DFT results

In the lab, AlN (P63mc) shows a volume of 10.43 Å³/atom (diffraction). Calculations on aluminium nitride with WC yield a volume of 10.5 Å³ per atom.
With PET-OMat-S (machine-learned potential), we obtain for InFe3O6 (R3) a volume of 11.2 Å³ per atom.
Measurements on unstrained Co3Sn2S2 (R-3m) find a volume of 15.54 Å³/atom (diffraction). Calculations on shandite Co3Sn2S2 (-1% (0001) biaxial strain) with DFT-PBE yield a volume of 15.5 Å³ per atom.
In the lab, unstrained ZnTe (F-43m) shows a volume of 28.22 Å³/atom (diffraction). Calculations on hexagonal zinc telluride (P6_3mc) (+1% (0001) biaxial strain) with Stillinger-Weber (force field) yield a volume of 28.7 Å³ per atom.
With PBE+D3(BJ), we obtain for rhombohedral BiSb3Se3Te3 (R3m) a volume of 29.2 Å³ per atom.
Calculations on hexagonal MoSn2 (P6_222) (+1.6% (0001) biaxial strain) with SevenNet-l3i5 (machine-learned potential) (remark: doubtful: it relaxed to a cell whose proportions differ from the given one's by over 8%) yield a volume of 20.4 Å³ per atom.
Calculations on tetragonal CoNiSi4 (I4_1/amd) (-1.6% uniaxial deformation along [110]) with DFT-PBE yield a volume of 12.9 Å³ per atom.
With PBEsol+D3(BJ), we obtain for rhombohedral Sb2STe2 (R3m) a volume of 27.0 Å³ per atom.